{"compound": "AlCdNaF6", "space_group": "Pnma, No. 62", "method": "r2SCAN meta-GGA", "V/N [A^3/atom]": 12.5, "experimental value": "volume = 12.52 Å³/atom (diffraction)"}
{"compound": "ZnBaO2", "space_group": "P3121, No. 152", "method": "r2SCAN meta-GGA", "V/N [A^3/atom]": 16.8, "experimental value": "volume = 16.84 Å³/atom (diffraction)"}
{"compound": "MnNi2", "space_group": "Cmmm", "method": "r2SCAN meta-GGA", "V/N [A^3/atom]": 11.5}
{"compound": "CuZn2AlSe4", "space_group": "I-42m", "method": "r²SCAN+rVV10", "V/N [A^3/atom]": 21.9}
{"compound": "Ni2Pd13", "space_group": "P-1", "method": "r2SCAN meta-GGA", "V/N [A^3/atom]": 14.5}
{"compound": "AlFeNb6", "space_group": "Pm-3, No. 200", "method": "rev-vdW-DF2", "V/N [A^3/atom]": 16.6}
{"compound": "ZrLa2O5", "space_group": "Pnma, No. 62", "method": "r2SCAN meta-GGA", "V/N [A^3/atom]": 16.5}
{"compound": "stannite-type HgCu2SiTe4", "method": "r²SCAN+rVV10", "V/N [A^3/atom]": 27.5}
{"compound": "hexagonal ZrO", "space_group": "P-62m, No. 189", "method": "r2SCAN meta-GGA", "V/N [A^3/atom]": 12.9, "experimental value": "ZrO (Fm-3m): volume = 12.33 Å³/atom (diffraction)"}
{"compound": "Al3Co2Fe3", "space_group": "R3m, No. 160", "method": "r2SCAN meta-GGA", "V/N [A^3/atom]": 11.6}
{"compound": "Ru7Np4Sb6", "space_group": "Im-3m, No. 229", "method": "r2SCAN meta-GGA", "V/N [A^3/atom]": 19.9}
{"compound": "HgCd2", "space_group": "I4/mmm", "method": "r2SCAN meta-GGA", "V/N [A^3/atom]": 22.8}